Computed values

mTASK predicts that wolframite-type MgWO4 (P2/c) (+1% biaxial strain in the (001) plane) has a mean electron effective mass of 2.45 m_e.

HSE06+D3 predicts that CF$_{5}$NS$_{2}$ (P-1) (remark: doubtful: two programs disagree under rev-vdW-DF2) has a volume of 15.5 Å³/atom. When it is measured, the volume is 15.72 Å³/atom (diffraction).

PBEsol gives CdMg$_{7}$S$_{6}$Se$_{2}$ (P3m1) (under biaxial strain of +1% in the (0001) plane) a mean electron effective mass of 0.24 m_e.

r2SCAN+D3(BJ)-ATM gives Ga$_{6}$AlAsSb$_{6}$ (Imm2) a mean electron effective mass of 0.04 m_e.

r2SCAN predicts that HfNb$_{2}$P (Cmcm) (at 20 gigapascals) has a lattice constant a of 3.392 Å, a lattice constant b of 9.569 Å, a lattice constant c of 7.805 Å, a density of 10.37 g/cm³, a mean distance to the nearest neighbour of 2.519 Å and a shortest distance from Hf to its first shell of neighbours of 2.643 Å.

PET-MAD-S 1.6 (machine-learned potential) predicts that MgCu2WN4 (I-42m) has a shear modulus (Hill average) of 44.01 GPa, a Young's modulus (Hill average) of 119.9 GPa, an elastic constant C11 of 203.5 GPa, an elastic constant C12 of 131.2 GPa, an elastic constant C13 of 126.7 GPa and an elastic constant C33 of 151.9 GPa.

MACE-MPA-0 (machine-learned potential) predicts that Sb$_{3}$AlN$_{2}$As$_{2}$ (P3m1) (remark: without LO-TO splitting) has a highest zone-center phonon frequency of 622 cm-1.

vdW-DF-cx predicts that Zr$_{4}$MoN$_{4}$ (I4/m) has a density of states within about 0.2 eV of the Fermi level of 0.241 states/eV per atom.

PET-OMat-S (machine-learned potential) predicts that AgCuAu2Sn2 (Immm) (+2% uniaxial strain along [100]) has a volume of 19.9 Å³/atom.

PET-MAD-S 1.6 (machine-learned potential) predicts that Rb2SiH5F (I4mm) has a bulk modulus of 18 GPa.

mBEEF gives CsBe$_{4}$As$_{3}$ (P4/mmm) a formation energy of -0.33 eV/atom.

r2SCAN+rVV10 gives HfPtIn5 (P4/mmm) a density of states within about 0.2 eV of the Fermi level of 0.388 states/eV per atom.